Crystal & Symmetry & System & Method & Remark & Result & observed \\
\hline
Cd2OTe & I-42d & -1.5% biaxial strain in the (001) plane & r2SCAN & without LO-TO splitting & highest phonon wavenumber at q = 0 (without LO–TO splitting) 419 cm⁻¹ & - \\
NaAg2InCl6 & R3 & -1.5% biaxial strain in the (0001) plane & MACE-MPA-0 (machine-learned potential) & - & elastic strain energy 1.503 meV per atom; average in-plane stress (σxx + σyy)/2 (tensile > 0) -0.619 GPa & - \\
monoclinic AgMnO2 & C2/m & biaxially strained by +2% in the (100) plane & TPSS & not the ground state & total magnetic moment per atom 1.00 μB per atom & - \\
orthorhombic FrCs3I4 & Cmmm & - & PET-MAD-S 1.6 (machine-learned potential) & - & bulk modulus B 8 GPa & - \\
tetragonal In3AuAs4 & I-42m & - & PET-OMAD-S (machine-learned potential) & - & modulus of rigidity (Hill average) 6.54 GPa; Young's modulus E in the Hill approximation 18.91 GPa; elastic stiffness coefficient c11 60.55 GPa; elastic stiffness coefficient c12 54.27 GPa; elastic stiffness coefficient c13 55.06 GPa; elastic stiffness coefficient c33 66.27 GPa & - \\
Pb3Ge5 & R3m & on the lattice of Sn3Ge5 & vdW-DF-C09 & - & electronic density of states near the Fermi level (within about 0.2 eV) 0.204 states/eV per atom & - \\
rhombohedral Ge7S2Se2Te3 & R-3m & - & PBEsol & without LO-TO splitting & highest phonon wavenumber at q = 0 (without LO–TO splitting) 232 cm⁻¹ & - \\
cubic CdRhNiPb & F-43m & - & r2SCAN & - & electronic density of states near the Fermi level (within about 0.2 eV) 0.774 states/eV per atom; Fermi-surface average of vF 4.509 10⁵ m/s & - \\
MoRu5Al4 & P4/mmm & - & PBEsol & - & theoretical energy gap 0.00 eV & - \\
tetragonal MgCd3S4 & P-4m2 & - & PET-MAD-S 1.6 (machine-learned potential) & - & volume 24.7 A^3/atom & - \\
InGaAl2N3As & Cm & - & PBEsol & doubtful & static relative permittivity 13.8 & - \\
trigonal RbTlHfF6 & P312 & - & SCAN & - & formation energy from the elements -3.41 eV atom⁻¹ & - \\
rhombohedral Cd2Mg4S5Se & R3m & - & r²SCAN+D3(BJ) & - & formation energy from the elements -1.38 eV atom⁻¹ & - \\
cubic AgCo4Sn & F-43m & - & PBEsol & - & elastic stiffness coefficient c44 39.02 GPa; largest local spin magnetic moment μ_spin 1.532 μ_B; Poisson's ratio (Voigt–Reuss–Hill average) 0.406; isotropic aggregate VP 4.641 km/s; speed of sound (shear waves, polycrystal) 1.847 km/s; Debye temperature from elastic wave velocities 264.2 K & - \\
Zr4TeSe7 & P3m1 & - & rVV10 & - & bulk modulus B 33 GPa & - \\
1T-TiSe2 & - & - & LDA & - & frequency of the lowest Γ-point optical mode (negative values denote imaginary frequencies) 144.2 cm⁻¹ & - \\
Ru3RhSn8 & P422 & - & r2SCAN & - & electronic density of states near the Fermi level (within about 0.4 eV) 0.527 states/eV per atom; maximum zone-centre phonon frequency ω_max of the modelled cell 230.7 cm⁻¹; E_mix (ref. RuSn2 and RhSn2, both I4/mcm) -3.408 meV per atom & - \\
triclinic Sr4ZrPb3O12 & P-1 & - & r2SCAN & - & average ε∞ 5.061; directionally averaged long-wavelength refractive index 2.250 & - \\
tetragonal AgZn2InSe4 & I-42m & - & AM05 & without LO-TO splitting & highest phonon wavenumber at q = 0 (without LO–TO splitting) 219 cm⁻¹ & - \\
hexagonal CaBi & P63/mmc & - & WC & - & electronic density of states near the Fermi level (within about 0.4 eV) 0.339 states/eV per atom & - \\
orthorhombic CdP2 & Pna21 & -1.5% strain along [010], no Poisson relaxation & evGW0@r²SCAN & - & theoretical minimum direct energy gap 2.567 eV & unstrained CdP2 (P43212): band gap 2.06 eV (single crystal, 300 K) \\
SnO2 & Pnma & - & r2SCAN & - & frequency of the lowest Γ-point optical mode (negative values denote imaginary frequencies) 33.38 cm⁻¹; average ε∞ 3.798; directionally averaged long-wavelength refractive index 1.949 & SnO2 (P42/mnm): refractive index 2 (at 589 nm); SnO2 (rutile, P42/mnm): electronic permittivity 4 \\
Ga4Al2N4SbP & Cm & - & LDA & - & electronic density of states near the Fermi level (within about 0.4 eV) 0.102 states/eV per atom & - \\
cubic ZnPd2Cu & Fm-3m & +1.6% biaxial strain parallel to (110), zero out-of-plane strain & CHGNet 0.3.0 (machine-learned potential) & - & elastic strain energy 6.180 meV per atom; average in-plane stress (σxx + σyy)/2 (tensile > 0) 4.213 GPa & - \\
cubic TaRu3 & Pm-3m & - & r2SCAN & - & formation energy from the elements -0.20 eV atom⁻¹ & - \\
CaC2-type YC2 & - & - & HSE06 & - & electronic density of states near the Fermi level (within about 0.2 eV) 0.217 states/eV per atom; Fermi-surface average of vF 10.67 10⁵ m/s & - \\
orthorhombic Pd3Cd & Pmm2 & - & HSE06 & - & theoretical energy gap 0.00 eV & - \\
monoclinic In2O3 & C2/m & under uniaxial strain of -3% in the [100] direction & PET-OMAD-S (machine-learned potential) & - & frequency of the lowest Γ-point optical mode (negative values denote imaginary frequencies) 58.70 cm⁻¹ & - \\
zinc-blende CdSe & F-43m & - & SCAN & - & hole eff. mass (directional harmonic avg.) 0.213 m₀ & CdSe (P63mc): hole mass 0.6 m_e (density-of-states) \\
rhombohedral In3Ga2AsSb4 & R3m & - & PET-MAD-S 1.6 (machine-learned potential) & - & modulus of rigidity (Hill average) 24.29 GPa; Young's modulus E in the Hill approximation 62.06 GPa; elastic stiffness coefficient c11 82.29 GPa; elastic stiffness coefficient c12 29.03 GPa; elastic stiffness coefficient c13 25.79 GPa; elastic stiffness coefficient c33 93.05 GPa & - \\
trigonal Pb2HgSe2Te & P-3m1 & - & CAM-B3LYP+SOC & - & theoretical minimum direct energy gap 2.669 eV & - \\
tetragonal SrCrGe & P4/nmm & - & PBEsol & not the ground state & elastic stiffness coefficient c13 31.97 GPa; elastic stiffness coefficient c33 37.92 GPa; elastic stiffness coefficient c44 29.10 GPa; largest local spin magnetic moment μ_spin 2.630 μ_B; Poisson's ratio (Voigt–Reuss–Hill average) 0.221; isotropic aggregate VP 4.020 km/s & - \\